According to HSE06@PBE, a two-dimensional structure of Janus SnSSe (P3m1, trigonal) (3 layers thick) has a calculated lowest direct bandgap of 1.684 eV.
At the PBE level, the (110) face of cubic lithium antimonide (4.6 Å thick) shows a calculated lowest direct bandgap of 0.532 eV. Experimentally, Li3Sb (Fm-3m) has a smallest direct gap of 3.1 eV (film, optical).
According to PBEsol, the (110) surface of rock-salt AgCl (Fm-3m) (9.6 Å film) has a calculated lowest direct bandgap of 0.880 eV. Experimentally, bulk AgCl (Fm-3m) has a smallest direct gap of 5.15 eV (single crystal, direct transition at zone centre).
At the HSE06@PBE level, a sheet of WO2Cl2 (Pmc21) (1 layer) shows a calculated lowest direct bandgap of 3.365 eV. In the lab, bulk WO2Cl2 (Cc) shows a band gap of 2.8 eV (UV-vis diffuse reflectance).
According to PBE, anatase-type zirconia has a calculated lowest direct bandgap of 4.106 eV. As measured, ZrO2 (monoclinic, P21/c) has a smallest direct gap of 5.3 eV (electron energy loss spectroscopy).
According to HSE06@PBE, the (010) surface of Cd4S2SeTe (Cm) (8.6 Å film) has a calculated lowest direct bandgap of 2.279 eV.
According to HSE06, the (100) face of tetragonal gallium phosphate (I4̄, tetragonal) (4.9 Å thick) has a calculated lowest direct bandgap of 4.883 eV. Experiment gives bulk GaPO4 (P3121) a band gap of 7.1 eV.
At the PBE level, the (010) face of monoclinic Al₂GaInS₆ (Cm, monoclinic) (5.5 Å thick) shows a calculated lowest direct bandgap of 1.842 eV.
At the HSE06@PBE level, the (001) face of monoclinic zirconium disulfide (P2₁/c, monoclinic) (6.2 Å thick) shows a calculated lowest direct bandgap of 2.201 eV.
According to r²SCAN+D3(BJ), trigonal TiPBr (P3m1, trigonal) has a calculated lowest direct bandgap of 1.500 eV.
At the HSEsol level, the (010) face of orthorhombic Al₅PAs₃Sb (Imm2, orthorhombic) (4.1 Å thick) shows a calculated lowest direct bandgap of 2.140 eV.
At the HSE06@PBE level, a two-dimensional structure of monoclinic Hf₃S₅Se (Cm, monoclinic) (2 layers thick) shows a calculated lowest direct bandgap of 1.901 eV. Measurements on bulk Hf3S5Se (alloy, P-3m1) find a band gap of 1.73 eV (300 K, optical absorption edge).
According to HSE06, the (112̄0) face of rhombohedral ordered Sc₀.₅In₀.₅N (R3̄m, rhombohedral) (9.9 Å thick) has a calculated lowest direct bandgap of 1.302 eV.
At the PBE level, trigonal AlBN₂ (P3m1, trigonal) shows a calculated lowest direct bandgap of 4.972 eV.
At the PBE0@PBE level, a two-dimensional structure of rhombohedral BiSbS₃ (R3m, rhombohedral) (layer number N = 1) shows a calculated lowest direct bandgap of 2.280 eV.
According to PBE0, the (112̄0) face of rhombohedral InCdScO₄ (R3m, rhombohedral) (3.4 Å thick) has a calculated lowest direct bandgap of 4.289 eV.
At the HSE06 level, the (11-20) surface of Pb3SSeTe (P3m1) (6.6 Å film) shows a calculated lowest direct bandgap of 1.401 eV.
At the HSE06@PBE level, a (110)-oriented film of indium arsenide (about 13 Å thick, with antimony in place of the outermost arsenic) shows a calculated lowest direct bandgap of 0.690 eV.
According to PBE0@PBE, the (11-20) surface of LaLuO3 (P3m1) (5.6 Å film) has a calculated lowest direct bandgap of 5.172 eV. Measurements on LaLuO3 (Pnma) find an optical gap of 5.6 eV (at an unstated temperature, on a single crystal).
At the HSE06@PBE level, the (112̄0) face of trigonal ordered Mg₀.₅Zn₀.₅O (P3m1, trigonal) (9.8 Å thick) shows a calculated lowest direct bandgap of 3.868 eV. When Mg0.5Zn0.5O (alloy, P63mc) is measured, the band gap is 4.5 eV (film).
At the HSE06 level, hexagonal ordered AlSe₀.₅S₀.₅ (P6₃mc, hexagonal) shows a calculated lowest direct bandgap of 3.148 eV.
According to WC, the (111) face of fluorite calcium fluoride (15.9 Å thick) has a calculated lowest direct bandgap of 6.930 eV. In experiments on bulk CaF2 (Fm-3m), the smallest direct gap is 12.1 eV (far-UV reflectance).
According to PBE, the (11-20) surface of InSc2N3 (P3m1) (5.2 Å film) has a calculated lowest direct bandgap of 1.090 eV.
According to HSE06@PBE, rock-salt NaCl (Fm-3m) has a calculated lowest direct bandgap of 6.298 eV. When it is measured, the band gap is 8.5 eV (rock-salt, approximate).